Computed values

When CuGeAsSe (R3m) is calculated with MACE-MPA-0 (machine-learned potential) (remark: without LO-TO splitting), the highest zone-center phonon is 256 cm-1.
When CuScTe2 (I-42d) is calculated with HSE06 hybrid DFT, the calculated band gap is 1.85 eV.
When Ta₃Pd (Cmmm) (at a pressure of 4 GPa) is calculated with rev-vdW-DF2, the density of states within about 0.2 eV of the Fermi level is 0.943 states/eV per atom and the mean Fermi velocity is 4.059 10⁵ m/s.
When Ga₂Sb₂Se₃Te₃ (Imm2) is calculated with OFR2, the density of states within about 0.2 eV of the Fermi level is 0.442 states/eV per atom.
When In2B3N5 (I-4m2) (at 4 GPa) is calculated with r2SCAN meta-GGA (remark: doubtful), the hole mass (harmonic mean over directions) is 0.515 m_e.
When CoIn₂S₄ (I4̄) is calculated with HSE06 hybrid DFT, the magnetic moment is 0.43 μB/atom.
We ran r2SCAN meta-GGA on BaSrCaFeO₆ (F4̄3m) and found that its formation energy is -2.37 eV/atom.
We ran rSCAN on Li₃NiO₂ (P4₂/mnm) and found that its largest spin moment on one atom is 0.866 μB.
We ran vdW-DF-C09 on BaLi₂Ga (R3̄m) (remark: without LO-TO splitting) and found that its highest zone-center phonon is 361 cm-1.
When C₁₀H₄Cl₂N₂S (P1̄) is calculated with r2SCAN+D3(BJ) (remark: doubtful), the hole mass (harmonic mean over directions) is 1.692 m_e.
We ran AK13 on Lu₂NbVO₈ (I4̄m2) and found that its electron effective mass is 2.01 m_e.
We ran PET-OMat-S (machine-learned potential) on Ca₃HgO (Pm3̄m) (in the Ca₃ZnO lattice) and found that its longitudinal speed of sound in a polycrystal is 4.267 km/s, its transverse speed of sound in a polycrystal is 2.354 km/s and its elastic Debye temperature is 275.6 K.
When Hg6ZnCd5Se4Te8 (Fmm2) is calculated with SOGGA11, the formation energy is -0.40 eV/atom.
When MnAu5 (C2/m) is calculated with r2SCAN meta-GGA, the mean distance from the Mn site to its 12 nearest neighbours is 2.882 Å.
When PdO₂F₂ (P1̄) (biaxial ε_∥ = +0.8%, (100) plane) is calculated with HSE06+D3(BJ), the calculated band gap is 2.11 eV.
When zinc metagermanate (ZnGeO₃) (R32) is calculated with SevenNet-l3i5 (machine-learned potential), the elastic constant C44 is 58.62 GPa, the Poisson's ratio (Hill average) is 0.351, the longitudinal speed of sound in a polycrystal is 6.567 km/s, the transverse speed of sound in a polycrystal is 3.147 km/s and the elastic Debye temperature is 485.0 K.
When TaPd3 (Pmmn) is calculated with r2SCAN+rVV10, the calculated band gap is 0.00 eV.
We ran r2SCAN meta-GGA on InAl₄N₂Sb₃ (R3m) and found that its density is 4.622 g/cm³, its mean distance to the nearest neighbour is 2.238 Å, its lattice constant a is 3.935 Å, its lattice constant c is 49.51 Å and its mean distance from the Sb site to its 4 nearest neighbours is 2.611 Å.
We ran PBEsol+SOC on MoNbSeTe₃ (P3m1) and found that its magnetic moment is 0.04 μB/atom.
We ran DFT-LDA on YNiCu (Pmma) and found that its density of states within about 0.2 eV of the Fermi level is 0.646 states/eV per atom.
When Zr₃Ga₃Al₂ (Pmmm) is calculated with HSE06 hybrid DFT, the volume is 18.2 Å³/atom.
When Pt4In3Ge (I4/mmm) is calculated with rev-vdW-DF2, the density of states within about 0.2 eV of the Fermi level is 0.382 states/eV per atom.
When MgAu₂SiSe₄ (I4̄2m) is calculated with r2SCAN meta-GGA (remark: doubtful: the gap is so narrow that the bands may be inverted), the electron effective mass is 0.05 m_e.
We ran r2SCAN+SOC on cubic BaFeO₃ (-2.4% uniaxial deformation along [111]) and found that its density of states within about 0.2 eV of the Fermi level is 0.143 states/eV per atom, its largest spin moment on one atom is 3.437 μB and its largest orbital moment on one atom, in size is 0.014 μB.
We ran r2SCAN meta-GGA on Ca₂ZrS₂Se₂ (I4/mmm) (at a pressure of 2 GPa) and found that its change in volume is -3.027 %.
We ran r2SCAN meta-GGA on ScPd2Li (Fm-3m) and found that its calculated band gap is 0.00 eV.
We ran HSE06 hybrid DFT on Y₄PtNi₃ (I4/mmm) and found that its volume is 19.8 Å³/atom.
When Zr₂TaNbGe₂ (Immm) (biaxial ε_∥ = -2.4%, (001) plane) is calculated with BEEF-vdW, the calculated band gap is 0.00 eV.
We ran DFT-LDA on C₂₈H₃₀O₂S₂ (P1̄) (at a pressure of 3 GPa) and found that its electron effective mass is 1.07 m_e.
We ran SevenNet-l3i5 (machine-learned potential) on CrSbF₆ (R3̄) and found that its shear modulus (Hill average) is 17.47 GPa, its Young's modulus (Hill average) is 36.74 GPa, its elastic constant C11 is 33.12 GPa, its elastic constant C12 is -9.35 GPa, its elastic constant C13 is 11.84 GPa and its elastic constant C33 is 43.96 GPa.
When Ba2CoZnO2S2 (P3m1) (on the lattice of Sr2CoZnO2S2) is calculated with HSE06 hybrid DFT (remark: doubtful: two programs disagree under PBEsol), the mean distance from the Ba site to its 3 nearest neighbours is 2.437 Å.
When α-Bi₂SeO₅ (Aem2) is calculated with MACE-MPA-0+D3(BJ) (machine-learned potential), the volume is 16.1 Å³/atom. In experiments on it, the volume is 15.91 Å³/atom (293 K, diffraction).